* Ga2Al2SbPAs2 (Aem2): r2SCAN meta-GGA theoretical bandgap 1.02 eV
* TaMo2S4TeSe, 2D slab: DFT (PBEsol) theoretical bandgap 0.00 eV
* TiNb3Ru4 (P4/mmm): DFT (PBEsol) theoretical bandgap 0.00 eV
* MoSSe (P-6m2), +2% uniaxial strain along [11-20]: GFN1-xTB (tight binding) (remark: doubtful: it relaxed to a cell whose proportions differ from the given one's by over 8%) theoretical bandgap 0.44 eV; vs observed: MoSSe (P3m1): band gap = 1.96 eV (film, 1 layer, 13 K, scanning tunnelling spectroscopy)